First-principles data

crystal & space group & case & method & volume [Å³/atom] & lab value \\
\hline
InGa2B2Sb5 & R3m, no. 160 & - & BEEF-vdW & 26.8 & - \\
galena (lead sulphide) & - & +1% uniaxial strain parallel to [110] & r2SCAN meta-GGA & 26.8 & unstrained PbS (Fm-3m): volume = 26.15 Å³/atom (diffraction) \\